formula	space group	method	remark	result	experimental value
TbMnO3	Pnma	MS2	-	unit-cell parameter a 5.857 Å; lattice parameter b 7.330 Å; cell length c 5.235 Å	a = 5.838 Å (295 K, neutron diffraction, on the paper's own axes)
rock-salt yttrium monosulfide	Fm-3m	revPBE	-	unit-cell parameter a 5.562 Å	a = 5.487 Å (diffraction)
NaTl-type LiIn	-	rev-vdW-DF2	-	unit-cell parameter a 6.847 Å	a = 6.792 Å (NaTl type, 300 K)
cubic perovskite thallium manganese chloride	-	revTPSS	-	unit-cell parameter a 4.990 Å	a = 5.02 Å (G0, cubic perovskite, 330 K)
CuNb3O8	P2_1/c	vdW-DF2	-	unit-cell parameter a 7.756 Å; lattice parameter b 5.176 Å; cell length c 15.732 Å; β angle 106.69 degrees	a = 7.536 Å (powder X-ray diffraction, on the paper's own axes)
α-niobium dioxide	-	DFT (LDA)	-	unit-cell parameter a 13.508 Å; cell length c 5.965 Å	a = 13.696, c = 5.981 Å (diffraction)
tetragonal lanthanum dicarbide	I4/mmm	MS2	-	unit-cell parameter a 3.926 Å; cell length c 6.549 Å	a = 3.93, c = 6.56 Å (C11)
PrLuSe3	Cmcm	BEEF-vdW	-	unit-cell parameter a 4.069 Å; lattice parameter b 13.244 Å; cell length c 10.050 Å	a = 4.005, b = 12.996, c = 9.865 Å (193 K, diffraction, on the paper's own axes)
Pd2Al	Pnma	vdW-DF2	-	unit-cell parameter a 5.858 Å; lattice parameter b 4.128 Å; cell length c 7.986 Å	-
alpha-cobalt(II) iodide	-	vdW-DF-cx	-	unit-cell parameter a 3.820 Å; cell length c 6.173 Å	a = 3.96, c = 6.65 Å (CdI2 type)
cubic potassium cobalt fluoride	-	revPBE+D3	-	unit-cell parameter a 4.123 Å	a = 4.069 Å (cubic perovskite, single crystal, 293 K, X-ray diffraction)
antimony telluroiodide (SbTeI)	C2/m	revPBE	it relaxed far from the starting structure	unit-cell parameter a 19.453 Å; lattice parameter b 4.366 Å; cell length c 11.656 Å; β angle 139.39 degrees	a = 13.698, b = 4.229, c = 9.191 Å (monoclinic, single crystal, single-crystal XRD, on the paper's own axes)
Zr5Ge3	P6_3/mcm	optB88-vdW	-	unit-cell parameter a 8.090 Å; cell length c 5.614 Å	a = 8.01 Å (D8_8)
Gd(NO3)(OH)2	P2_1	HSEsol	-	unit-cell parameter a 6.289 Å; lattice parameter b 3.695 Å; cell length c 7.653 Å; β angle 96.33 degrees	-
jadarite NaLiHSiB3O8	-	r2SCAN+D3	-	unit-cell parameter a 6.707 Å; lattice parameter b 13.744 Å; cell length c 7.617 Å; β angle 124.03 degrees	-
Nb2AlC MAX phase	P6_3/mmc	r2SCANh	-	unit-cell parameter a 3.100 Å; cell length c 13.907 Å	a = 3.1, c = 13.8 Å (MAX phase)
beta-cadmium diphosphide	P4_32_12	DFT-HSE06	-	unit-cell parameter a 5.323 Å; cell length c 19.860 Å	a = 5.28, c = 19.7 Å (tetragonal)
δ-AuSn	P6_3/mmc	DFT-PBEsol	-	unit-cell parameter a 4.333 Å; cell length c 5.549 Å	a = 4.323, c = 5.517 Å (δ)
alpha-MnS	Fm-3m	DFT-HSE06	-	unit-cell parameter a 5.206 Å	a = 5.224 Å (rock salt, diffraction reference card)
KCu4AsS4	P21	AM05	-	unit-cell parameter a 6.458 Å; lattice parameter b 6.334 Å; cell length c 9.483 Å; β angle 102.57 degrees	-
C14 ZrAl2	P63/mmc	revPBE	-	unit-cell parameter a 5.323 Å; cell length c 8.805 Å	a = 5.282, c = 8.748 Å (Zn2Mg type)
Ba6SbB3S12	P21/c	DFT-PBE	-	unit-cell parameter a 13.053 Å; lattice parameter b 21.254 Å; cell length c 8.561 Å; β angle 102.22 degrees	-
Zn2Mo3O8	P6_3mc	LAK	-	unit-cell parameter a 5.823 Å; cell length c 10.002 Å	a = 5.776 Å (synchrotron powder diffraction)
Ba2B10O17	P-1	PBE0	it relaxed far from the starting structure	unit-cell parameter a 6.744 Å; lattice parameter b 10.042 Å; cell length c 10.186 Å; interaxial angle alpha 75.33 degrees; β angle 82.53 degrees; unit cell angle ∠(a, b) 72.33 degrees	-